DFT results

We ran r2SCAN on magnesium orthoborate [Pnnm] and found that its modulus of rigidity is 86 GPa and its Young's modulus is 213 GPa.

When fergusonite cerium niobate is calculated with HSE06, the theoretical bandgap is 2.85 eV. Measurements on it find a band gap of 3.25 eV (monoclinic fergusonite, powder, 300 K, diffuse reflectance).